First-principles data

Formula & Symmetry & Method & Result & experiment \\
\hline
MgCu2-type YFe$_{2}$ & - & RPBE & μ$_{spin}$(Y) 0.40 Bohr magnetons; μ$_{spin}$(Fe) 2.22 Bohr magnetons & ordered moment = 1.77 μB (MgCu2 type, for Fe) \\
YFe$_{3}$ & R-3m, No. 166 & r2SCANh & μ$_{spin}$(Y) 0.65 Bohr magnetons; μ$_{spin}$(Fe) 2.93 Bohr magnetons & ordered moment = 1.77 μB (polycrystal, for Fe, 2 K, mean over Fe sites) \\
Y$_{2}$Fe$_{14}$B & P4$_{2}$/mnm, No. 136 & DFT (PBE) & μ$_{spin}$(Y) 0.23 Bohr magnetons; μ$_{spin}$(Fe) 2.73 Bohr magnetons; μ$_{spin}$(B) 0.16 Bohr magnetons & ordered moment = 2.71 μB (for Fe, 20 K, 4e site, neutron diffraction) \\